Computed values

Mg₈ZnCdO₁₀ (#166)
functional: PBEsol
hole conductivity effective mass (directional harmonic mean): 1.473 m₀

anatase-type zirconium(IV) oxide(001) (#141), slab thickness = 5.3 Å
functional: PBE
ionization potential (IP): 5.9 eV

SnSiO4 (C2)
functional: PBEsol
a-axis lattice constant: 9.040 angstrom
lattice constant b: 5.212 angstrom
length of lattice vector c: 9.089 angstrom
density: 3.271 g cm⁻³
mean NN distance: 1.756 angstrom
angle β between the conventional lattice vectors a and c: 91.70 °

rock-salt barium monoselenide
functional: HSE06@PBE
calculated lowest direct bandgap: 2.977 eV
experimental value: smallest direct gap = 3.66 eV (NaCl structure, 2 K, at X)

Ge₄STeSe₂ (#6), substitutional Al impurity at the Ge site (site 2 of 4), substituted fraction x = 1/16
functional: HSE06
remark: doubtful
total spin moment ms of the cell: 0.000 μ_B
maximum site-projected spin moment: 0.000 μ_B

FeNi₂Br₆ (#12), 2D sheet, N = 2 layers
functional: PBEsol
work function: 5.3 eV

cadmium monoxide (#225)
functional: LDA (VWN)
calculated bandgap energy: 0.0 eV
experimental value: band gap = 0.84 eV (100 K, thermoreflectance)

1T-Nb₂CS₂, 2D sheet, N = 3 layers
functional: PBE+rVV10L
work function: 5.5 eV

Bi₃SbTe₆ (#8), 2D sheet, layer count 1
functional: PBE+D3(BJ)
mean NN distance: 3.056 angstrom
out-of-plane distance between the outermost atoms: 7.562 angstrom
a-axis lattice constant: 4.318 angstrom
lattice constant b: 7.497 angstrom

SnGe₂SiO₈ (#47)
functional: rigid-ion Morse (force field)
Hill-averaged shear modulus GH: 134.8 GPa
isotropic Young's modulus in the Voigt–Reuss–Hill (VRH) scheme: 346.5 GPa
maximum zone-centre vibrational frequency of the computational cell: 988.9 cm-1
Poisson's ratio (Voigt–Reuss–Hill average): 0.285
longitudinal sound velocity vl (polycrystalline): 8.687 km s⁻¹
vt (polycrystal): 4.764 km s⁻¹

WC-type vanadium(III) nitride
functional: PBE
⟨vF⟩: 2.424 10⁵ m/s

wurtzite indium monophosphide(112̄0), slab thickness = 4.2 Å
functional: HSE06@PBE
calculated bandgap energy: 2.7 eV
experimental value: InP (P63mc): band gap = 1.42 eV (nanostructure, 300 K, photoluminescence)